{"formula": "2H-molybdenum ditelluride", "case": "atomically thin sheet, layer count 1", "xc": "HSE03", "electron affinity (EA) [eV]": 3.7, "lab value": "MoTe2 (P63/mmc): electron affinity 4.14 eV (film, 5.6 nm, UPS valence edge combined with the Tauc gap)"}
{"formula": "Na2PS3(110) surface", "sg": "C2/m", "case": "11.1 Å thick layer", "xc": "GGA-PBEsol", "electron affinity (EA) [eV]": 2.2}
{"formula": "BiSb3Te5Se", "case": "atomically thin sheet", "xc": "GGA-PBEsol", "remark": "doubtful", "electron affinity (EA) [eV]": 4.4}
{"formula": "GaAlAs2", "case": "(11-20) film, about 10 Å thick ({110} on the underlying cubic axes), with Sb for the outermost As", "xc": "PBEsol+D3", "electron affinity (EA) [eV]": 4.3}
{"formula": "AsP", "sg": "C2", "case": "atomically thin sheet, layer count 1", "xc": "HSEsol", "electron affinity (EA) [eV]": 3.7}
{"formula": "Si (silicon)", "case": "(111) surface plane, 15.7 Å slab, dangling bonds saturated with H", "xc": "GGA-PBEsol", "electron affinity (EA) [eV]": 3.9}
{"formula": "In4P2AsSb(010) surface", "sg": "Cm", "case": "6.6 Å thick layer", "xc": "r2SCAN meta-GGA", "electron affinity (EA) [eV]": 4.4}
{"formula": "In2PSb", "case": "(11-20) film, about 9 Å thick ({110} on the underlying cubic axes), with Bi for the outermost Sb", "xc": "rVV10", "electron affinity (EA) [eV]": 3.9}
{"formula": "PbSO3 (lead sulfite)", "sg": "P2_1/m", "case": "(010) surface plane, 8.0 Å thick layer", "xc": "RPBE", "electron affinity (EA) [eV]": 3.1}
{"formula": "rhombohedral antimony selenide", "case": "atomically thin sheet, 2L", "xc": "r2SCAN+D4", "electron affinity (EA) [eV]": 4.9, "lab value": "Sb2Se3 (Pnma): electron affinity 4.15 eV"}
{"formula": "In4GaP5", "sg": "R3m", "case": "(11-20) surface, 8.3 Å film", "xc": "PBE+D3(BJ)", "electron affinity (EA) [eV]": 4.1}
{"formula": "wurtzite cadmium selenide(11-20) surface", "case": "8.6 Å thick layer", "xc": "GGA-PBE", "electron affinity (EA) [eV]": 4.2, "lab value": "CdSe (wurtzite, P63mc): electron affinity 4.95 eV (300 K)"}
{"formula": "B3 zinc oxide(110) surface", "case": "8.2 Å thick layer", "xc": "PBE0@PBE", "electron affinity (EA) [eV]": 4.3, "lab value": "ZnO (P63mc): electron affinity 4.35 eV (approximate)"}
{"formula": "beta-sodium aluminate(010) surface", "case": "7.1 Å thick layer", "xc": "GGA-PBE", "electron affinity (EA) [eV]": 2.7}
{"formula": "Al2PAs(11-20) surface", "sg": "R3m", "case": "5.9 Å thick layer", "xc": "DFT-LDA", "electron affinity (EA) [eV]": 5.4}
{"formula": "Ga6TeSe5", "case": "atomically thin sheet", "xc": "HSE06+D3(BJ)", "remark": "doubtful", "electron affinity (EA) [eV]": 3.4}
{"formula": "rutile hafnium oxide(001) surface", "case": "6.4 Å thick layer", "xc": "GGA-PBE", "electron affinity (EA) [eV]": 2.3, "lab value": "HfO2 (phase not stated): electron affinity 2.7 eV"}
{"formula": "LiMgN (lithium magnesium nitride)", "sg": "Pnma", "case": "(001) surface plane, 7.5 Å thick layer", "xc": "GGA-PBEsol", "electron affinity (EA) [eV]": 2.7}
{"formula": "wurtzite zinc telluride(11-20) surface", "case": "8.7 Å thick layer", "xc": "GGA-PBE", "electron affinity (EA) [eV]": 3.4, "lab value": "ZnTe (F-43m): electron affinity 3.5 eV (300 K)"}
{"formula": "ZrO2 (zirconia)", "sg": "P4_2/nmc", "case": "(100) surface plane, 14.3 Å thick layer", "xc": "GGA-PBEsol", "remark": "doubtful: the cells may differ in a second way, such as a distortion that only some of them made, so their differences needn't come from the stated change", "electron affinity (EA) [eV]": 2.3, "lab value": "ZrO2 (phase not stated): electron affinity 2.4 eV"}
{"formula": "TiGeO4(100) surface", "sg": "Pmn2_1", "case": "4.4 Å thick layer", "xc": "HSEsol", "electron affinity (EA) [eV]": 5.2}
{"formula": "In2AlPSb2(010) surface", "sg": "Imm2", "case": "8.8 Å thick layer", "xc": "GGA-PBEsol", "electron affinity (EA) [eV]": 4.2}
{"formula": "MnBi2Te4", "sg": "R-3m", "case": "atomically thin sheet, layer count 1", "xc": "r2SCAN+rVV10", "remark": "not the ground state", "electron affinity (EA) [eV]": 4.0}
{"formula": "CdGeO3 (cadmium metagermanate)", "sg": "R-3c", "case": "(11-20) surface plane, 7.9 Å thick layer", "xc": "DFT-LDA", "electron affinity (EA) [eV]": 5.8}